Simulation summary

HSE06 hybrid DFT run on CuPS3 [P42/mnm], at 6 GPa finished: average volume per atom = 18.4 Å³ per atom
SCAN+rVV10 run on Te4AsP3I4 [P3m1] finished: average volume per atom = 30.3 Å³ per atom
PET-OMAD-S (machine-learned potential) run on HfGe2TiO8 [Cmmm] finished: average volume per atom = 10.4 Å³ per atom
vdW-DF3-opt2 run on PdSb2 [Pnnm], -1.2% uniaxial strain along [010] finished: average volume per atom = 24.0 Å³ per atom; vs measured: unstrained PdSb2 (Pa-3): volume = 22.51 Å³/atom (diffraction)
HSE03 run on VBa2O4 [I4/mmm], +3% biaxial strain in the (100) plane finished: average volume per atom = 15.7 Å³ per atom
r2SCAN meta-GGA run on AuCrO2 [Cmcm] finished: average volume per atom = 12.0 Å³ per atom
DFT (PBEsol) run on TaInO4 [I41md] finished: average volume per atom = 12.3 Å³ per atom; vs measured: TaInO4 (P2/c): volume = 11.98 Å³/atom (diffraction)
r2SCAN meta-GGA run on GaAl3As2BiSb [Cm] finished: average volume per atom = 26.6 Å³ per atom
DFT-LDA run on MgSc2GeN4 [I-42m] finished: average volume per atom = 12.8 Å³ per atom
DFT-LDA run on Al2In4AsPSb4 [C2] finished: average volume per atom = 29.4 Å³ per atom
HISS run on delafossite CuAlO2 [R-3m] finished: average volume per atom = 9.9 Å³ per atom; vs measured: volume = 10.04 Å³/atom (diffraction)
TM run on NbRuPt2 [P4/mmm] finished: average volume per atom = 15.0 Å³ per atom
DFT-LDA run on tetragonal SrC2 [I4/mmm], +0.5% biaxial strain in the (100) plane finished: average volume per atom = 17.9 Å³ per atom; vs measured: unstrained SrC2 (I4/mmm): volume = 19.09 Å³/atom (diffraction)
OFR2 run on AlB4N5 [Imm2], at 12 GPa finished: average volume per atom = 6.6 Å³ per atom
MACE-MPA-0 (machine-learned potential) run on Mo2CuB2 [Immm] finished: average volume per atom = 10.6 Å³ per atom
PET-OMat-S (machine-learned potential) run on Mg2Sc2Cu4B [I4/mmm] finished: average volume per atom = 15.5 Å³ per atom
HSE06 hybrid DFT run on SnHgMg2 [Fm-3m] finished: average volume per atom = 22.6 Å³ per atom
PET-OMat-S (machine-learned potential) run on Ce2N2Se [P-3m1], -3% biaxial strain in the (0001) plane finished: average volume per atom = 18.1 Å³ per atom
r2SCAN meta-GGA run on CrMnCoSi [F-43m] (remark: doubtful: the run may have ended in a false, metastable or unconverged electronic or spin state) finished: average volume per atom = 12.4 Å³ per atom
BEEF-vdW run on MoNbHfN3 [P312] finished: average volume per atom = 11.0 Å³ per atom
DFT (PBEsol) run on Zr4N2AsSb [P-6m2] finished: average volume per atom = 16.2 Å³ per atom
DFT (PBEsol) run on CdPb4S3Se2 [I4mm], +0.75% biaxial strain in the (110) plane finished: average volume per atom = 26.0 Å³ per atom
SCAN+rVV10 run on PtZr3 [Pm-3n] finished: average volume per atom = 19.7 Å³ per atom
HSE06 hybrid DFT run on GaRuSr2O6 [Fm-3m] (remark: not the ground state) finished: average volume per atom = 11.8 Å³ per atom